{"formula": "ZnSnSb2", "sg": "I-42d", "case": "(110) surface, 9.0 Å film", "experiment": "bulk ZnSnSb2 (chalcopyrite, I-42d): band gap = 0.4 eV (298 K)", "xc": "DFT-HSE06", "calculated bandgap [eV]": 0.6}
{"formula": "HfSnS4 (hafnium tin sulfide)", "sg": "P2/m, monoclinic", "case": "2D form, 1-layer", "xc": "DFT (LDA)", "calculated bandgap [eV]": 0.2}
{"formula": "Rb2TeSe4", "sg": "C2/m, monoclinic", "xc": "PBE+D3(BJ)+SOC", "calculated bandgap [eV]": 0.7}
{"formula": "CdBiS2Cl (001) surface", "sg": "Pnma, orthorhombic", "case": "6.3 Å thin film", "xc": "DFT-PBEsol", "calculated bandgap [eV]": 1.1}
{"formula": "Al2GeSiO7 (010) surface", "sg": "Cm, monoclinic", "case": "11.8 Å thin film", "xc": "r2SCAN+D3(BJ)-ATM", "calculated bandgap [eV]": 3.7}
{"formula": "CuPt-ordered In2AsSb (11-20) surface", "sg": "R3m, rhombohedral", "case": "4.5 Å thin film", "experiment": "InAs0.50Sb0.50 (alloy, zinc blende, F-43m): band gap = 0.11 eV (film, 5 K, magneto-infrared transmission)", "xc": "WC", "calculated bandgap [eV]": 1.4}
{"formula": "InTaS2Se2", "sg": "P2_1/c, monoclinic", "xc": "rev-vdW-DF2", "calculated bandgap [eV]": 0.0}
{"formula": "CoPt2NiSi2 (cobalt platinum nickel silicide)", "sg": "R3m, rhombohedral", "xc": "DFT-PBE", "calculated bandgap [eV]": 0.0}
{"formula": "hafnium titanate (HfTiO4)", "sg": "P2_1/m, monoclinic", "case": "(010) slab, 3.6 Å thin film", "experiment": "HfTiO4 (orthorhombic, Pbcn): optical gap = 3.42 eV (film, annealed, indirect allowed transition, XPS Hf:Ti 0.38:0.62, optical absorption)", "xc": "DFT-PBEsol", "calculated bandgap [eV]": 3.6}
{"formula": "SnGeO4", "sg": "P-42_1m, tetragonal", "xc": "optB88-vdW", "calculated bandgap [eV]": 0.8}
{"formula": "Hf2ZrSTe5", "sg": "Cm, monoclinic", "xc": "HSE03", "calculated bandgap [eV]": 0.0}
{"formula": "AlBP2 (11-20) surface", "sg": "P3m1, trigonal", "case": "13.9 Å thin film", "xc": "DFT-PBE", "calculated bandgap [eV]": 0.4}
{"formula": "InAl2N3 (indium aluminum nitride)", "sg": "P3m1, trigonal", "case": "(11-20) slab, 4.9 Å thin film", "xc": "HSE06@PBE", "calculated bandgap [eV]": 1.8}
{"formula": "high-pressure rhombohedral KO3Cl (11-20) surface", "case": "14.3 Å thin film", "experiment": "bulk KO3Cl (P21/m): band gap = 8.0 eV (reflection and photoemission yield spectra)", "xc": "DFT-r2SCAN", "calculated bandgap [eV]": 5.7}
{"formula": "Pb3CGe2", "sg": "F222", "xc": "DFT-PBEsol", "calculated bandgap [eV]": 0.0}
{"formula": "MoSeTe", "sg": "R3m, rhombohedral", "case": "2D form, 3L", "xc": "HSE06@PBE", "calculated bandgap [eV]": 0.6}